Crystal  Space group  Case  observed  Theory  Volume [A^3/atom]
purple plague (AuAl2)  Fm-3m  at 3 GPa  AuAl2 (Fm-3m) at ambient pressure: volume = 18.00 Å³/atom (diffraction)  DFT (PBEsol)  18
IrCu₂Al  R3m, no. 160  under an applied pressure of 2.5 GPa  -  PET-OMat-S (machine-learned potential)  13